chalcopyrite AgTlTe2 | GGA-PBEsol | mean atomic volume: 33.8 Å³ per atom; vs experiment: AgTlTe2 (I-4m2): volume = 29.23 Å³/atom (diffraction)
zinc-blende beryllium selenide | PET-MAD-S 1.6 (machine-learned potential) | mean atomic volume: 17.2 Å³ per atom
niobium(V) iodide [P-1, no. 2], at 6 GPa | rev-vdW-DF2 | mean atomic volume: 30.7 Å³ per atom; vs experiment: NbI5 (P-1) at ambient pressure: volume = 37.95 Å³/atom (diffraction)
Ni3AgCuGa3 [Pmm2, no. 25], under biaxial strain of -0.75% in the (100) plane | r²SCAN | mean atomic volume: 12.9 Å³ per atom
C10H4Br2N4S4 [P21/c], at 4 GPa | HSE06+D3(BJ) | mean atomic volume: 12.5 Å³ per atom; vs experiment: C10H4Br2N4S4 (P21/c) at ambient pressure: volume = 15.41 Å³/atom (296 K, diffraction)
Au4Ge [P4/nbm, no. 125] | HSE | mean atomic volume: 18.6 Å³ per atom
K3SiH7 [P4/mbm, no. 127] | SevenNet-l3i5 (machine-learned potential) | mean atomic volume: 16.1 Å³ per atom
In5NP2As2 [R3m, no. 160] | PET-OMAD-S (machine-learned potential) | mean atomic volume: 24.4 Å³ per atom
Pd5AuSb [P4/mmm] | GGA-PBEsol | mean atomic volume: 16.6 Å³ per atom
Al3PBi2 [P4/mmm] | r²SCAN | mean atomic volume: 21.6 Å³ per atom
Bi3SbS3 [P2_1/m, no. 11], under biaxial strain of -2% in the (100) plane | PET-MAD-S 1.6 (machine-learned potential) | mean atomic volume: 30.0 Å³ per atom
Nb15Mo [Cmmm] | GGA-PBEsol | mean atomic volume: 17.3 Å³ per atom
WCo4Al5 [P4/mmm, no. 123] | HISS (remark: doubtful) | mean atomic volume: 12.2 Å³ per atom
Rb2AgLaCl6 [Fm-3m, no. 225], under biaxial strain of -1.5% in the (110) plane | PET-MAD-S 1.6 (machine-learned potential) | mean atomic volume: 32.1 Å³ per atom
Sn4GeSiC2 [Pm] | GGA-PBEsol | mean atomic volume: 22.1 Å³ per atom
SiGe4C3 [I-42m, no. 121], under biaxial strain of +3% in the (100) plane | SCAN+rVV10 | mean atomic volume: 14.5 Å³ per atom
FeCo4Ni [P6/mmm] | GGA-PBEsol | mean atomic volume: 10.7 Å³ per atom
Al4AsSb3 [Amm2, no. 38] | PET-OMat-S+D3(BJ) (machine-learned potential) | mean atomic volume: 27.5 Å³ per atom
SrNiMnGe2 [I-4m2, no. 119], under biaxial strain of -1% in the (110) plane | MACE-MPA-0 (machine-learned potential) | mean atomic volume: 18.5 Å³ per atom
MnGa4 [Im-3m, no. 229] | r²SCAN (remark: not the ground state) | mean atomic volume: 17.1 Å³ per atom
Fe3Cu4 [R3] | PET-OMat-S (machine-learned potential) | mean atomic volume: 11.8 Å³ per atom
Ta2Ru [P-3m1, no. 164] | GGA-PBEsol | mean atomic volume: 16.0 Å³ per atom
C4H12I4N2 [P-1, no. 2], at 3 GPa | GGA-PBEsol | mean atomic volume: 12.1 Å³ per atom; vs experiment: C4H12I4N2 (P-1) at ambient pressure: volume = 14.31 Å³/atom (85 K, diffraction)
VNi [R-3m, no. 166] | GGA-PBEsol | mean atomic volume: 11.6 Å³ per atom
Cd6S2SeTe3 [Cm, no. 8], under biaxial strain of +2% in the (001) plane | PET-OMAD-S+D3(BJ) (machine-learned potential) | mean atomic volume: 29.1 Å³ per atom
gamma-manganese monosulfide [P6_3mc, no. 186], at 2 GPa | PET-OMat-S (machine-learned potential) (remark: not the ground state) | mean atomic volume: 21.9 Å³ per atom; vs experiment: MnS (F-43m) at ambient pressure: volume = 21.95 Å³/atom (diffraction)
Cs3NbO4 [Imm2, no. 44] | PET-OMAD-S (machine-learned potential) | mean atomic volume: 25.5 Å³ per atom
Ca5Mg [C2/m] | LDA | mean atomic volume: 36.9 Å³ per atom
B11 TiAu [P4/nmm], +3% biaxial strain in the (110) plane | TM | mean atomic volume: 17.3 Å³ per atom; vs experiment: unstrained TiAu (Pm-3m): volume = 17.23 Å³/atom (diffraction)
Nb2Co3Al3 [P4mm] | GAM | mean atomic volume: 13.7 Å³ per atom
Cu6MgGe [P4/mmm] | r²SCAN | mean atomic volume: 12.6 Å³ per atom
sulvanite Cu3VS4 | PET-MAD-S 1.6 (machine-learned potential) | mean atomic volume: 19.7 Å³ per atom; vs experiment: volume = 19.59 Å³/atom (diffraction)